Calculated properties

ordered Sr₂.₅Ca₀.₅Zn₂ (space group #123); PET-OMAD-S (machine-learned potential); volume: 31 Å3/atom
CoPt (space group P4/nmm); r2SCAN; volume: 13 Å3/atom; vs observed: CoPt (P4/mmm): volume 13.34 Å³/atom (diffraction)
Ag-Zn-In-Ga compound Ag₄Zn₄In₃Ga (space group #156); PBEsol; volume: 18 Å3/atom
aluminium arsenate (AlAsO₄) (space group #65); r2SCAN; volume: 9 Å3/atom; vs observed: AlAsO4 (P3121): volume 13.63 Å³/atom (293 K, diffraction)
AlLi₂BSe₄ (space group #5); PET-OMat-S (machine-learned potential); volume: 21 Å3/atom
barium hafnium oxide (Ba₆HfO₈) (space group #225); PBEsol; volume: 20 Å3/atom
Ta-Nb compound TaNb₅ (space group #216); HISS; volume: 18 Å3/atom
strontium aluminum niobium oxide (SrAlNbO₅) (space group #15); SevenNet-0 (machine-learned potential); volume: 14 Å3/atom
Rh₅SiGe₂ (space group #26); HSE06; volume: 14 Å3/atom
In-Fe-Ru-Ga compound In₂FeRuGa₂ (space group #38); PET-OMat-S (machine-learned potential); volume: 17 Å3/atom
NbPt8 (space group I4/mmm); PBEsol; volume: 15 Å3/atom
zirconium rhodium arsenide (ZrRhAs) (space group #62); PBEsol; volume: 16 Å3/atom
Cs₃PSeS₂ (space group #8); PBEsol; volume: 34 Å3/atom
Bi₂Sb₂S₂Te₃Se (space group #8); PET-OMat-S+D3(BJ) (machine-learned potential); volume: 29 Å3/atom
Sn₂Hg₂Cu₄SeSTe₆ (space group #8); r2SCAN; volume: 28 Å3/atom
Fe-Co-Pt-Ni compound Fe₅CoPtNi₅ (space group #8); MACE-MPA-0 (machine-learned potential); volume: 12 Å3/atom
Mn₂NiCoCa₆O₁₂ (space group #155); PBEsol (remark: not the ground state); volume: 11 Å3/atom
HfBaAsPO₈ (space group #8); MACE-MPA-0 (machine-learned potential); volume: 16 Å3/atom
Zr-Ti-Nb-Mn compound ZrTiNb₂Mn₈ (space group #156); HSE06 (remark: doubtful: the cell isn't fully relaxed); volume: 13 Å3/atom
Fe-Pd-Pt compound FePdPt₃ (space group #2); r2SCAN; volume: 15 Å3/atom
Cr3OsS4 (space group P-1); PBEsol; volume: 13 Å3/atom
calcium platinum silicide (CaPtSi) (space group #14); r2SCAN; volume: 20 Å3/atom
La3NTeSe (space group P21/m); r2SCAN; volume: 31 Å3/atom
scheelite-type yttrium orthovanadate; PBEsol; volume: 12 Å3/atom; vs observed: YVO4 (I41/amd): volume 13.28 Å³/atom (diffraction)